1. Pb2Sn6Se7S [Cm], +1% (010) biaxial strain: HSE06 computed VBM–CBM gap 0.83 eV
2. BiSb3P4S4 [P1]: vdW-DF2 computed smallest valence-to-conduction band gap at the same k-point 1.190 eV
3. BaLaNO [R3m], -0.8% biaxial strain in the (0001) plane: PBEsol hole effective mass (harmonic mean over directions) 1.052 m₀, energy difference ΔE with respect to the unstrained lattice 1.551 meV/atom, average in-plane normal stress (+ tensile, − compressive) -1.491 GPa
4. antifluorite dirubidium oxide, under 2 GPa: HSE06 cell volume per atom 24.3 A^3/atom [experiment: Rb2O (Fm-3m) at ambient pressure: volume 25.52 Å³/atom (diffraction)]
5. MoAsO5 [C2/c], under 4 GPa: PBEsol total magnetic moment per atom 0.14 μB per atom
6. TlNiRhCl6 [P-31m]: PBEsol+DMFT long-time d-shell moment in the paramagnet (maximum over sites) 1.854 μ_B, maximum equal-time d-shell moment 1.893 μ_B
7. Al7P6Sb [R3m]: PET-OMat-S (machine-learned potential) cell volume per atom 22.0 A^3/atom
8. Cs6OS2 [P-3m1], under 0.5 GPa: DD-r2SCANH strong-absorption onset (α = 10 μm⁻¹) 4.457 eV, R at 589 nm 10.32 %, index of refraction at 589 nm 1.946, extinction coefficient at 589 nm 0.000, index of refraction at 193 nm 1.810, extinction coefficient at 193 nm 0.968
9. lutetium(III) oxide [Cmcm], -2% (010) biaxial strain: r2SCAN+rVV10 computed smallest valence-to-conduction band gap at the same k-point 2.905 eV [experiment: unstrained Lu2O3 (Ia-3): band gap 5.5 eV (optical edge)]
10. nickeline (nickel monoarsenide) [P63/mmc], +0.75% (0001) biaxial strain: LDA cell volume per atom 13.7 A^3/atom [experiment: unstrained NiAs (P63/mmc): volume 14.07 Å³/atom (diffraction)]
11. ZnSc2GeO6 [P4/mmm]: r²SCAN crystal density 5.100 g/cm3, average nearest-neighbor distance ⟨d_NN⟩ 1.970 angstrom, cell length a 3.729 angstrom, length of lattice vector c 7.585 angstrom, ⟨d⟩ from the Sc site to its 12 NNs 2.663 angstrom
12. La3GeN2 [I4/mmm]: revTPSS computed VBM–CBM gap 0.00 eV
13. FePd6Sb [P4/mmm]: PBEsol ΔE_f -0.24 eV/atom
14. Pb2SnZnTe4 [R-3m]: r²SCAN ΔE_f -0.35 eV/atom
15. Ni6InSb [P4/mmm]: LDA N(E) within ~0.2 eV of E_F 0.704 states/eV per atom
16. α-dititanium trioxide, uniaxial strain ∥ [1-100]: +1.5%: GFN1-xTB (tight binding) cell volume per atom 9.5 A^3/atom [experiment: unstrained Ti2O3 (R-3c): volume 10.44 Å³/atom (diffraction)]
17. MnFe5Co2 [I4/mmm]: LAK (remark: doubtful: it includes the strain energy of another functional's geometry) ΔE_f 0.06 eV/atom
18. AlGaS2Se [Cmc21], -1.6% (010) biaxial strain: HSE06+D3 effective mass of electrons 0.49 m₀
19. wolframite-type ferric niobate, +1% (001) biaxial strain: PBEsol total magnetic moment per atom 0.83 μB per atom
20. InAl3Sb3As [P3m1], +2% biaxial strain in the (11-20) plane: MS-B86bl computed VBM–CBM gap 0.00 eV
21. CoPt2Ni5 [Cmmm], in the CoFe2Ni5 lattice: r²SCAN N(E) within ~0.2 eV of E_F 0.991 states/eV per atom, spin polarization near the Fermi level -69.88 %, maximum site-projected spin moment 1.888 μ_B
22. Ta3Nb4 [R3m], in the Ta3Mo4 lattice: r²SCAN N(E) within ~0.2 eV of E_F 1.262 states/eV per atom
23. Hf2NbB6 [P6/mmm]: PET-MAD-S 1.6 (machine-learned potential) bulk elastic modulus 212 GPa
24. MnFe2Pt2Ni5 [P4/mmm], uniaxial strain ∥ [100]: +1%: PBEsol total magnetic moment per atom 1.18 μB per atom
25. Na3Mn2BiO6 [C2/m], under 10 GPa: PBE0-1/3 total magnetic moment per atom 0.00 μB per atom
26. sodium chlorostannate [Fm-3m]: r²SCAN (remark: doubtful) hole effective mass (harmonic mean over directions) 1.358 m₀
27. ordered MoS0.5Se1.5 [P3m1], +3% (0001) biaxial strain: rev-vdW-DF2 minimum optical phonon frequency ω_min at the Γ point (imaginary modes negative) 26.91 cm⁻¹
28. Mg3HgZn2S6 [P1], P1 ordering, 47% unlike pairs: evGW@r2SCAN computed VBM–CBM gap 3.82 eV
29. TiPtGe [P4/nmm], +0.75% (001) biaxial strain: SCAN computed VBM–CBM gap 0.00 eV
30. magnesium indium telluride [Ama2]: revTPSS (remark: doubtful: it includes the strain energy of another functional's geometry) ΔE_f -0.45 eV/atom
31. Ti2CoNiSi2 [R3m]: PBEsol+DMFT long-time d-shell moment in the paramagnet (maximum over sites) 0.146 μ_B, maximum equal-time d-shell moment 1.623 μ_B, QP mass enhancement 1.144
32. Hf4ZrS9Se [P3m1]: SevenNet-l3i5+D3(BJ) (machine-learned potential) cell volume per atom 22.0 A^3/atom